[DFT-PBE] LuCoC2 in Amm2: μ_spin(Co) = 0.00 Bohr magnetons
[optB88-vdW] ReB4 in P63/mmc: bulk modulus = 303 GPa
[vdW-DF2] cubic NaBrO3 in #198: a = 6.795 angstrom; vs measured: a = 6.72 Å (G0_1 (NaClO3 type), diffraction)
[r2SCAN+rVV10] xenotime HoPO4: a = 6.834 angstrom, cell parameter along the c axis = 5.986 angstrom; vs measured: a = 6.877, c = 6.018 Å (xenotime, single crystal, single-crystal X-ray diffraction)
[revPBE] marcasite-type RuSb2 in Pnnm: longitudinal sound speed = 4.95 km/s, transverse acoustic velocity = 2.96 km/s, θD = 343 K; vs measured: Debye temperature 359 K (single crystal, calorimetric, specific heat)
[HSE06+D3] filled skutterudite Ru4CeP12: μ_spin(Ce) = 0.90 Bohr magnetons
[PBE+D3] rock-salt CdO: longitudinal sound speed = 4.97 km/s, transverse acoustic velocity = 2.43 km/s, θD = 344 K; vs measured: Debye temperature 255 K (NaCl structure, diffraction, neutral-atom scattering factors, X-ray Debye-Waller factors)
[r2SCAN+rVV10] TiS3 in P21/m: atomic volume = 18.6 Å³/atom; vs measured: volume 18.12 Å³/atom (293 K, diffraction)